Calculations on In1 O4 V1 in Cmmm with DFT (PBEsol) yield a volume of 11 Å3/atom. Measurements on In1 O4 V1 (Cmcm) find a volume of 13.53 Å³/atom (diffraction).